Within AM05, rhombohedral magnesium metagermanate in R32 is found to have a calculated E<sub>gap</sub> of 3.18 eV. In the lab, MgGeO3 (Pbca) shows an optical gap of 5.68 eV (polycrystal, 295 K, diffuse reflectance).